When vanadium replacing titanium (site 1 of 3) in tetragonal SrPb2Ti3O9 (P4mm) (16.7% V) is calculated with HSE06 (remark: doubtful), the theoretical max. energy gap near EF is 1.522 eV.
When CrF2 (P21/c) is calculated with PBE+U, the V/N is 13.7 Å³/atom. In the lab, it shows a volume of 12.96 Å³/atom (diffraction).